First-principles data

Within vdW-DF2, AlCV2 MAX phase (P63/mmc, No. 194) ((11-20) in-plane biaxial strain of -2.4%) is found to have a near-Fermi-level density of states (DOS, window half-width ≈ 0.2 eV) of 0.607 states/eV per atom, a ΔE vs. the undeformed cell of 15.78 meV atom⁻¹ and a mean biaxial stress (tension positive) of -8.527 GPa.

tetragonal Au8Hf (I4/mmm, No. 139) was studied in r2SCAN, where its near-Fermi-level density of states (DOS, window half-width ≈ 0.2 eV) equals 0.433 states/eV per atom.

Within PBEsol, tetragonal As3Ca2Pd4Sb (P-4m2, No. 115) is found to have a formation energy per atom of -0.73 eV atom⁻¹.

Ga2Te5 (I4/m) was studied in AM05, where its hole conductivity effective mass (directional harmonic mean) equals 0.303 m_0.

Within PBEsol+D3(BJ), C5H3I2N (Fmm2) is found to have a volume per atom of 14.6 Å³ per atom. In the lab, C5H3I2N (Fmm2) shows a volume of 16.30 Å³/atom (148 K, diffraction).

Within HSE06, tetragonal MgNiO2 (P4/mmm, No. 123) is found to have a maximum local spin moment of 1.745 μB.

Within r2SCAN+rVV10, TiVO4 (Pmc21) is found to have a maximum local spin moment of 0.838 μB.

W2CoNiSi2 (R-3m) (on the lattice of Ta2CoNiSi2) was studied in MGGAC, where its near-Fermi-level density of states (DOS, window half-width ≈ 0.2 eV) equals 0.902 states/eV per atom.

Within r2SCAN, rhombohedral CGaW2 (R3m, No. 160) (cell parameters taken from Nb2GaC) is found to have a mean nearest-neighbour (NN) spacing of 2.329 Å and a mean W-site bond distance (CN = 3) of 2.155 Å.

monoclinic Ba3Bi2P4 (C2/c, No. 15) was studied in r2SCAN, where its mean Bi-site bond distance (CN = 4) equals 2.884 Å.

Within HSE06, Y2V2O7 (Fd-3m) (+2.25% biaxial strain in the (111) plane, other dimensions held) is found to have a maximum local spin moment of 1.015 μB.

WTi2O6 (C2) was studied in HSE06, where its net magnetic moment μ equals 0.22 Bohr magnetons per atom.